First-principles data

## orthorhombic TeO2 (space group P2_12_12_1, no. 19)
HSE06@PBE results
theoretical energy gap: 4.09 eV
expt.: TeO2 (amorphous): optical gap 3.79 eV (UV optical absorption)

## monoclinic LiAsSe2 (space group C2/m, no. 12)
r2SCAN+D3(BJ) results
me*: 0.41 m₀

## L10 PdFe (space group P4/mmm)
GGA-PBE results
average DOS within approximately ±0.2 eV of the Fermi level: 0.711 states/eV per atom
⟨vF⟩: 4.442 10⁵ m/s
spin polarisation in the vicinity of the Fermi level: -58.83 %
largest on-site spin moment: 3.119 μB
expt.: ordered moment 3.01 μB (for Fe, extrapolated from room temperature to 0 K, by neutron diffraction)

## trigonal Ga8Se5S3 (space group P3m1, no. 156), under biaxial strain of -1.5% in the (0001) plane
PBE+D3(BJ) results
unit-cell parameter a: 3.651 angstrom
c lattice constant: 31.66 angstrom
volumetric mass density: 4.767 g cm⁻³
average nearest-neighbor distance: 2.409 angstrom
shortest bond length from Ga to its first coordination sphere: 2.358 angstrom
longest Ga bond length in the first coordination shell: 2.450 angstrom

## MnFe2CoNi12 (space group R-3m)
GGA-PBEsol results
mean atomic volume: 10.6 Å^3/atom

## cubic SnSe2 (space group Pa-3, no. 205)
HSE results
remark: doubtful: the step to a band edge, which was taken from another method's bands, may not hold here
theoretical energy gap: 0.00 eV
expt.: SnSe2 (P-3m1): band gap 1.23 eV (piezoreflectance and absorption)

## cubic Pb2FeNbO6 (space group Fm-3m, no. 225), ferromagnetic (001) planes stacked antiferromagnetically
GGA-PBEsol results
net spin moment: 0.00 μB per atom

## trigonal BTaC2 (space group P3m1, no. 156), keeping the BVC2 lattice
GGA-PBE results
average DOS within approximately ±0.2 eV of the Fermi level: 0.368 states/eV per atom

## Zr2CoSn4 (space group Cmcm)
GGA-PBE results
mean atomic volume: 21.4 Å^3/atom

## PbSi3C3Sn (space group P3m1)
SevenNet-l3i5 (machine-learned potential) results
remark: doubtful: it relaxed to a cell whose proportions differ from the given one's by over 8%
mean atomic volume: 15.5 Å^3/atom

## hexagonal GaPbO2 (space group P6_3/mmc, no. 194)
MACE-MPA-0 (machine-learned potential) results
mean atomic volume: 19.4 Å^3/atom

## orthorhombic TaNbP2 (space group Imm2, no. 44), +3% [010] uniaxial strain
HSE results
theoretical energy gap: 0.00 eV

## D022 HfAl3
LDA results
theoretical energy gap: 0.00 eV

## orthorhombic Ta3Mn3Sb2 (space group Pmm2, no. 25), under biaxial strain of -2.4% in the (010) plane
PET-OMat-S (machine-learned potential) results
energy relative to the unstrained structure: 16.36 meV/atom
average in-plane normal stress (+ tensile, − compressive): -6.872 GPa

## monoclinic TlGeBrI2 (space group Cm, no. 8)
MACE-MPA-0 (machine-learned potential) results
mean atomic volume: 43.4 Å^3/atom

## BiFeO3 (space group P4mm), on the lattice of BiRuO3
GGA-PBEsol results
net spin moment: 0.69 μB per atom
expt.: BiFeO3 (perovskite): saturation moment per atom 0.01 μB (in a saturating field, 5 K, weak ferromagnetism of canted antiferromagnet, epitaxial film, SQUID magnetometry)

## rhombohedral Cs2SnBr3I3 (space group R3m, no. 160), under biaxial strain of -2% in the (11-20) plane
HSE06@PBE results
theoretical minimum direct band gap: 1.327 eV
expt.: unstrained Cs2SnBr3I3 (cubic, Fm-3m): band gap 1.43 eV

## trigonal Cu2InGaO4 (space group P-3m1, no. 164)
RPBE results
arithmetic mean of the Voigt and Reuss shear moduli: 32.29 GPa
Young's modulus (Voigt–Reuss–Hill average): 88.33 GPa
elastic tensor component C11: 151.0 GPa
elastic tensor component C12: 65.57 GPa
elastic tensor component C13: 78.34 GPa

## tetragonal K2MgCrF6 (space group I4/mmm, no. 139), at 5 GPa
GGA-PBE results
relative volume variation: -7.436 %

## orthorhombic InAlBN3 (space group Cmcm, no. 63)
rev-vdW-DF2 results
volumetric mass density: 4.854 g cm⁻³
average nearest-neighbor distance: 1.688 angstrom
unit-cell parameter a: 2.953 angstrom
unit-cell parameter b: 16.90 angstrom
c lattice constant: 5.338 angstrom
mean In-site bond distance (CN = 3): 2.061 angstrom

## tetragonal Y6PbSn (space group P4/mmm, no. 123)
LDA results
formation energy from the elements: -0.45 eV atom⁻¹

## monoclinic CuInCl4 (space group P2/m, no. 10)
B3LYP results
theoretical energy gap: 2.35 eV

## tetragonal Hf2SnSiO8 (space group I-4m2, no. 119), under biaxial strain of -1% in the (100) plane
GGA-PBE results
remark: doubtful
harmonic mean of the directional hole effective masses: 3.836 m₀

## trigonal TiMoN2 (space group P3m1, no. 156)
PET-OMat-S (machine-learned potential) results
formation energy from the elements: -1.02 eV atom⁻¹